DFT (r2SCAN) gives Th2Ga (space group I4/mcm) a formation energy of -0.4 eV/atom. DFT (PBEsol) gives La2ReO5 (space group P4/n) (remark: without LO-TO splitting) a highest zone-center phonon frequency of 749 cm-1. PBE+D3(BJ) predicts that VSe2 (space group P-3m1) (remark: doubtful) has a density of states within about 0.2 eV of the Fermi level of 0.646 states/eV per atom. WC predicts that Cu3Co (space group Imm2) has a formation energy of 0.1 eV/atom. DFT (PBE) gives Si2GeO6 (space group C2) (-1% uniaxial strain along [010]) a longest distance from Ge to its first shell of neighbours of 1.747 Å. DFT (r2SCAN) gives TaNbSe5 (space group Cmcm) a density of states within about 0.4 eV of the Fermi level of 0.488 states/eV per atom. SevenNet-l3i5 (machine-learned potential) gives MgCuGe2O6 (space group R3) (under 6 GPa) a volume of 10 Å³/atom. PET-MAD-S 1.6 (machine-learned potential) predicts that ordered Cd0.5Zn0.5S0.5Se0.5 (space group P3m1) (in the HgZnSSe lattice) has an elastic constant C44 of 17.87 GPa, a Poisson's ratio (Hill average) of 0.330, a longitudinal speed of sound in a polycrystal of 4.151 km/s, a transverse speed of sound in a polycrystal of 2.091 km/s and an elastic Debye temperature of 240.7 K. DFT (PBEsol) gives Sc2AlN3 (space group P-3m1) a shear modulus (Hill average) of 156.8 GPa, a Young's modulus (Hill average) of 381.9 GPa, an elastic constant C11 of 450.0 GPa, an elastic constant C12 of 125.3 GPa and an elastic constant C13 of 98.15 GPa. DFT (r2SCAN) predicts that Th2Pd (space group I4/mcm) has a volume of 27 Å³/atom. Experiment gives Th2Pd (I4/mcm) a volume of 26.55 Å³/atom (diffraction). PBE+D3(BJ) gives MgSnO2 (space group Pm) (at 7.5 GPa) a mean electron effective mass of 0.50 m_e. PET-MAD-S 1.6 (machine-learned potential) predicts that SnGe2C3 (space group Cm) has a formation energy of 0.5 eV/atom.